First-principles data

According to r2SCAN+rVV10 with independent particles and HSE06's gap, at long wavelengths, Al2SiTe (P-3m1) has a long-wave birefringence by independent particles of 0.131 and a long-wave refractive index by independent particles of 3.21. According to r2SCAN, intrinsic part, bands filled at 300 K, NiAs-type IrSn has a spin Hall conductivity in r2SCAN with the spin along its own flow of 153 ħ/e S/cm and a spin Hall conductivity in r2SCAN of 499 ħ/e S/cm. According to the Boltzmann equation for a metal (r2SCAN, scaled by Ziman's formula, with PBEsol's spin-orbit correction), Hf (P6/mmm) has a phonon-limited resistivity at 77 K by Ziman's formula in r2SCAN, with any correction for spin-orbit coupling of 8.13 μΩ cm. According to r2SCAN, Sr7ZrN6 (Pbcn) has a bulk modulus of 51 GPa. According to HSE06, LiCuGa2Te4 (I-4) has a calculated band gap of 1.81 eV. According to r2SCAN, Tb2RhIr (Fm-3m) (remark: 4f levels left out) has a calculated band gap of 0.00 eV. According to r2SCAN+U, Fe2Ti2O7 (C2/m) has a magnetic moment of 0.00 μB per atom. At the r2SCAN+rVV10 level, the (001) surface plane of Bi2Te3O8(TeO3) (P2_1/c) shows an ionization energy of 5.68 eV. According to HSE06, BaCaSn (Pnma) has a calculated band gap of 0.61 eV. At the r2SCAN level, Ca2GaIrO6 (P2_1/c) shows a shear modulus of 78 GPa and a Young's modulus of 205 GPa. At the r2SCAN level, YSc2S4 (Cmcm) shows a bulk modulus of 89 GPa. At the r2SCAN+rVV10 level, Na4PbSi2Se6 (C2) shows a static dielectric constant of 12.4. According to HSE06, V3MoO6 (R32) has a calculated least direct gap of 0.80 eV. As measured, BaO2 (I4/mmm) has a refractive index of 1.85 (at 589 nm, greatest principal value). At the PBE0, of the electrons alone, at long wavelengths level, CaC2-type BaO2 shows a birefringence of 0.065 and a refractive index of 1.791. Measurements on YFe2 (Fd-3m) find an ordered moment of 1.77 μB (MgCu2 type, for Fe) and a saturation moment per atom of 1 μB (10 K, saturation magnetisation). At the r2SCAN level, C15 YFe2 (Fd-3m) shows a largest atomic moment of 2.58 μB, a magnetisation of 0.87 T, a size of the spin polarisation at Fermi level of 75 % and a lead of parallel spins over the best other order of 81.2 meV per magnetic atom. At the phonons alone in r2SCAN, at 300 K level, Ti3Nb2Mo (P2_1/m) shows a mean free path of electrons at 300 K in r2SCAN, with any correction for spin-orbit coupling of 2.0 nm and a phonon-limited resistivity at 300 K of 72.56 μΩ cm. Measurements on Mo2SBr2 (Cmcm) find a density of 5.7 g/cm³ (single crystal, 100 K, X-ray density, single-crystal XRD). According to r2SCAN+rVV10, Mo2SBr2 (Cmcm) has a density of 5.54 g/cm³, an energy above competing phases of -30 meV/atom and a cohesive energy of 4.43 eV/atom. At the the bands' velocities (r2SCAN, with PBEsol's spin-orbit correction) level, V2IrC (P6_3/mmc) shows a plasma energy in r2SCAN of 4.50 eV. At the r2SCAN level, Nb3Mo3Ge2 (R32) shows a magnetic moment of 0.00 μB per atom. At the r2SCAN level, Y5SnTe4 (I4/m) shows a phonon-limited resistivity at 300 K along the best direction in r2SCAN of 30.01 μΩ cm. According to HSE06, Ag2HgGeTeSe3 (Cm) has a calculated band gap of 0.39 eV. At the r2SCAN+U level, V12O29 (C2/m) shows a bulk modulus of 81 GPa. According to r2SCAN, with a core hole, Ta3Al (Cmcm) (element: Al) has a mean Al 2p3/2 binding energy with a core hole of 71.67 eV and a range of the Al 2p3/2 binding energies over the sites of 0.00 eV. At the r2SCAN with the gap of VASP's r2SCAN+rVV10, with independent particles level, diamond-cubic Ge (Fd-3m) (gap: own, wavelength: 193, period: 100, width: 30, height: 150) shows a film's refractive index n at 193 nm of 0.92 and a film's extinction coefficient k at 193 nm of 2.68.